First-principles data

[PBE] Au3Bi2PS6 [P-3m1]: volume = 20.6 Å³/atom
[HSE06] SnSi3 [P-4m2], +2% (110) biaxial strain: calculated smallest direct gap = 1.012 eV
[PBE] HfZr3O8 [C222], +1.5% (100) biaxial strain: volume = 14.7 Å³/atom
[PBEsol] CdZn3S2Se2 [P3m1]: electron effective mass = 0.12 m_e
[PBE] Ru7Si4 [P-6m2]: density = 8.635 g/cm³, mean distance to the nearest neighbour = 2.427 Å, lattice constant a = 4.059 Å, lattice constant c = 11.05 Å, mean distance from the Ru site to its first shell of neighbours = 2.705 Å
[PBE] Fe3Si (triiron silicide) [Pm-3n]: magnetic moment = 1.61 μB/atom [expt.: Fe3Si (D0_3, Fm-3m): saturation moment per atom = 1.15 μB (polycrystal, 300 K, MPMS magnetometry)]
[GW (G0W0@PBE)] Mo2S3Se [P3m1], -1% strain applied along the [0001] axis (remark: doubtful): calculated smallest direct gap = 1.813 eV
[PBEsol+D3(BJ)] GaAl2BN4 [P-6m2], pressure: 4 GPa: calculated smallest direct gap = 2.216 eV
[EAM (force field)] Ag2CuAl [P4/mmm]: elastic constant C44 = 56.27 GPa, Poisson's ratio (Hill average) = 0.351, longitudinal speed of sound in a polycrystal = 4.687 km/s, transverse speed of sound in a polycrystal = 2.244 km/s, elastic Debye temperature = 299.5 K
[r2SCAN] CdFe2O4 (cadmium ferrite) [I4_1/amd], +2% (001) biaxial strain: magnetic moment = 0.00 μB/atom
[LDA] ScGeSbTe4 [P2] (remark: doubtful: it includes the strain energy of another functional's geometry): formation energy = -0.39 eV/atom
[PBE] BaGe (barium monogermanide) [Cmcm]: volume = 33.8 Å³/atom [expt.: volume = 32.45 Å³/atom (diffraction)]